{"formula": "rhombohedral In4Ga3As4Sb3", "sg": "R3m, no. 160", "case": "(0001) in-plane biaxial strain of -1%", "xc": "MACE-MPA-0 (machine-learned potential)", "V/N [A^3/atom]": 29.3}
{"formula": "monoclinic C5FeO5", "sg": "C2/c, no. 15", "xc": "TASK", "calculated minimum direct energy gap [eV]": 4.474}
{"formula": "Co2Cu3", "sg": "R-3m", "xc": "r2SCAN+rVV10", "V/N [A^3/atom]": 11.0}
{"formula": "zinc blende AlN", "case": "shear strain of +1.5% between the [110] and [001] directions", "xc": "DFT (r2SCAN)", "remark": "doubtful", "conduction-band effective mass [m₀]": 0.37}
{"formula": "hexagonal TaTi2C", "sg": "P63/mmc, no. 194", "xc": "r2SCAN+SOC", "calculated E_g [eV]": 0.00}
{"formula": "Sc2AsSb", "sg": "P4/mmm", "xc": "DFT (PBEsol)", "calculated E_g [eV]": 0.00}
{"formula": "As4Se2S3", "sg": "C2/c", "xc": "rev-vdW-DF2", "ΔE_f [eV per atom]": -0.08}
{"formula": "Pd3Se2", "sg": "R32", "xc": "hybrid DFT (HSE06)", "elastic stiffness c33 [GPa]": 152.3, "elastic stiffness c44 [GPa]": 39.68, "Poisson's ratio (Hill)": 0.337, "polycrystalline P-wave velocity [km s⁻¹]": 4.078, "isotropic aggregate V_S [km s⁻¹]": 2.021, "Debye temperature from elastic constants [K]": 254.1}
{"formula": "rhombohedral AlGa2B2As5", "sg": "R3m, no. 160", "case": "R3m ordering, 10% unlike pairs", "xc": "hybrid DFT (HSE06)", "V/N [A^3/atom]": 19.0}
{"formula": "monoclinic C16H12Te2", "sg": "P21/c, no. 14", "xc": "rVV10", "remark": "doubtful: the cell isn't fully relaxed", "conduction-band effective mass [m₀]": 6.32}
{"formula": "Mn5Zn", "sg": "Cmmm", "case": "on the lattice of Mn5Al", "xc": "DFT (LDA)", "magnetic moment [μB/atom]": 0.47}
{"formula": "trigonal Sn2ZrTe6", "sg": "P-3m1, no. 164", "xc": "SG4", "remark": "doubtful: it includes the strain energy of another functional's geometry", "ΔE_f [eV per atom]": -0.35}
{"formula": "orthorhombic Pd6Fe2V", "sg": "Fmmm, no. 69", "xc": "BEEF-vdW", "remark": "doubtful: it includes the strain energy of another functional's geometry", "ΔE_f [eV per atom]": -0.12}
{"formula": "cubic CoMoSi", "sg": "F-43m, no. 216", "xc": "WC", "magnetic moment [μB/atom]": 0.13}
{"formula": "hexagonal YCsS2", "sg": "P63/mmc, no. 194", "xc": "MACE-MPA-0 (machine-learned potential)", "bulk elastic modulus [GPa]": 41}
{"formula": "monoclinic Zr4AsSe5", "sg": "C2/m, no. 12", "xc": "MACE-MPA-0 (machine-learned potential)", "G_VRH [GPa]": 35.66, "aggregate Young's modulus Y (VRH) [GPa]": 86.76, "Poisson's ratio (Hill)": 0.216, "polycrystalline P-wave velocity [km s⁻¹]": 4.131, "isotropic aggregate V_S [km s⁻¹]": 2.485, "Debye temperature from elastic constants [K]": 283.7}
{"formula": "cubic Rh3Ir", "sg": "Pm-3m, no. 221", "xc": "SOGGA", "near-Fermi-level density of states (DOS, window half-width ≈ 0.2 eV) [states/eV per atom]": 1.201, "mean carrier speed at the Fermi energy [10⁵ m/s]": 4.989, "G_VRH [GPa]": 200.8, "aggregate Young's modulus Y (VRH) [GPa]": 501.8, "elastic stiffness c11 [GPa]": 535.3, "elastic stiffness c12 [GPa]": 232.6}
{"formula": "rhombohedral Al6N5As", "sg": "R3, no. 146", "case": "(0001) in-plane biaxial strain of -0.5%", "xc": "TASK", "calculated minimum direct energy gap [eV]": 3.687}
{"formula": "Mn2W7", "sg": "P-3m1", "xc": "optPBE-vdW", "ΔE_f [eV per atom]": 0.12}
{"formula": "cubic Na3TeF", "sg": "Pm-3m, no. 221", "case": "(001) plane strained biaxially by +1.5%, remaining dimensions unchanged", "xc": "revTPSS", "directionally averaged hole effective mass (harmonic mean) [m₀]": 0.803, "E_strained − E_unstrained [meV atom⁻¹]": 0.442, "mean in-plane stress σ_∥ (positive = tensile) [GPa]": 1.075}
{"formula": "monoclinic Al2WTi2", "sg": "C2/m, no. 12", "case": "(001) in-plane biaxial strain of +1.2%", "xc": "optB88-vdW", "near-Fermi-level density of states (DOS, window half-width ≈ 0.2 eV) [states/eV per atom]": 0.762}
{"formula": "rhombohedral MnNiCa3O6", "sg": "R-3c, no. 167", "case": "(11-20) plane strained biaxially by -3.6%, remaining dimensions unchanged", "xc": "DFT (r2SCAN)", "remark": "not the ground state", "highest spin magnetic moment among all atomic sites [μ_B]": 2.699, "optical transition energy (median) [eV]": 7.239, "E_strained − E_unstrained [meV atom⁻¹]": 35.95, "mean in-plane stress σ_∥ (positive = tensile) [GPa]": -14.76, "experimental value": "unstrained MnNiCa3O6 (R-3c): ordered moment 2.2 μB (for Mn, neutron powder diffraction)"}
{"formula": "CdHgO2", "sg": "I-42d", "xc": "MACE-MPA-0 (machine-learned potential)", "ΔE_f [eV per atom]": -0.72}
{"formula": "tetragonal TlHBr2", "sg": "I4/mcm, no. 140", "xc": "MACE-MPA-0 (machine-learned potential)", "G_VRH [GPa]": 6.07, "aggregate Young's modulus Y (VRH) [GPa]": 16.09, "elastic stiffness c11 [GPa]": 24.47, "elastic stiffness c12 [GPa]": 17.72, "elastic stiffness c13 [GPa]": 10.48, "elastic stiffness c33 [GPa]": 17.57}